Compound; Space group; System; Theory; Result; lab value
monoclinic ZrO2; P2_1/c, #14; (010) in-plane biaxial strain of -1%; PBE; "a-axis length 5.140 angstrom; b 5.288 angstrom; cell parameter along the c axis 5.326 angstrom; ρ 5.735 g/cm3; mean distance to the closest neighbouring atom 2.099 angstrom; shortest O–neighbor distance in the first coordination shell 2.067 angstrom"; "ZrO2 (monoclinic (baddeleyite), P21/c): a = 5.145, b = 5.208 Å (on the paper's own axes); unstrained ZrO2 (baddeleyite, P21/c): density 5.89 g/cm³ (specific gravity)"
MnWC2; Amm2, #38; -; PBEsol; "a-axis length 2.619 angstrom; b 3.768 angstrom; cell parameter along the c axis 7.268 angstrom; ρ 12.17 g/cm3; mean distance to the closest neighbouring atom 1.785 angstrom"; -
orthorhombic Cu2GeSe3; Imm2; -0.5% biaxial strain in the (001) plane; r²SCAN; "a-axis length 3.966 angstrom; b 11.67 angstrom; cell parameter along the c axis 5.574 angstrom; ρ 5.621 g/cm3; mean distance to the closest neighbouring atom 2.383 angstrom; shortest Ge–neighbor distance in the first coordination shell 2.372 angstrom"; "Cu2GeSe3 (Imm2): a = 5.589, c = 5.485 Å (298 K, on the paper's own axes); unstrained Cu2GeSe3 (Imm2): density 5.57 g/cm³"
GaAlNAs; P3m1, #156; (0001) in-plane biaxial strain of +0.8%; PBEsol; "a-axis length 3.548 angstrom; cell parameter along the c axis 5.958 angstrom; ρ 4.745 g/cm3; mean distance to the closest neighbouring atom 2.088 angstrom; shortest Ga–neighbor distance in the first coordination shell 1.969 angstrom; distance from Ga to its farthest first-shell neighbor 1.969 angstrom"; -